DFT results

NiAs-type titanium(II) sulfide by MACE-MPA-0 (machine-learned potential) → formation energy -1.45 eV/atom [measured: formation enthalpy -65 kcal/mol (298 K)]
NaAu$_{5}$ (space group No. 191) by PET-OMAD-S (machine-learned potential) → volume 19.9 Å³/atom
Mo$_{6}$PtAl (space group No. 200), under uniaxial strain of +0.75% in the [111] direction by EAM (force field) → volume 16.3 Å³/atom
Zn$_{3}$SeTe$_{2}$ (space group No. 119), under uniaxial strain of -1.2% in the [001] direction by PBE0@PBE → computed smallest direct gap 2.731 eV
Sr$_{2}$HfPbO$_{6}$ (space group No. 225), at p = 3 GPa by optB88-vdW → hole mass (harmonic mean over directions) 1.270 m_e
α-quartz silicon dioxide (space group No. 154), under uniaxial strain of +1% in the [11-20] direction by HSE06@PBE → computed smallest direct gap 7.944 eV [measured: unstrained SiO2 (P42/mnm): optical gap 8.75 eV (single crystal, 290 K, optical absorption threshold)]
fluorite-type AuIn$_{2}$ by DFT (PBE) → lattice constant a 6.700 Å, density 9.421 g/cm³, mean distance to the nearest neighbour 2.901 Å [measured: a = 6.487 Å (4.2 K), density 10.3 g/cm³]
MoNi (space group No. 187) by PET-OMat-S (machine-learned potential) → lowest optical phonon at the zone centre (negative if imaginary) 155.3 cm⁻¹
IrAu (space group No. 221) by SCAN → volume 15.3 Å³/atom
InGaNSb (space group No. 156) by DFT (r2SCAN) → density of states within about 0.2 eV of the Fermi level 0.189 states/eV per atom
Fe$_{2}$CoPtNi$_{4}$ (space group No. 47), [100]–[010] shear strain: +2.25% by LAK → density of states within about 0.2 eV of the Fermi level 0.325 states/eV per atom, spin polarisation near the Fermi level -25.23 %, largest spin moment on one atom 3.211 μB
chalcopyrite CuInSe2 (space group I-42d), -3% uniaxial strain along [001], other dimensions held by DFT (PBE) → mean distance to the nearest neighbour 2.471 Å, shortest distance from Se to its first shell of neighbours 2.417 Å, longest distance from Se to its first shell of neighbours 2.635 Å
strontium gallium tantalate (space group No. 87) by HSE06@PBE → computed band gap 6.02 eV
SnSe2 (space group Ibam) by PBE+D3(BJ) → density 4.870 g/cm³, mean distance to the nearest neighbour 2.579 Å, lattice constant a 6.135 Å, lattice constant b 9.242 Å, lattice constant c 6.655 Å, mean distance from the Sn site to its 4 nearest neighbours 2.579 Å [measured: SnSe2 (trigonal, P-3m1): density 6.01 g/cm³]
PbSi$_{4}$Ge$_{5}$ (space group No. 44) by DFT (PBE) (remark: doubtful) → density of states within about 0.2 eV of the Fermi level 0.049 states/eV per atom
purple plague (AuAl$_{2}$), at p = 16 GPa by MS2 → volume 16.3 Å³/atom [measured: AuAl2 (Fm-3m) at ambient pressure: volume 18.00 Å³/atom (diffraction)]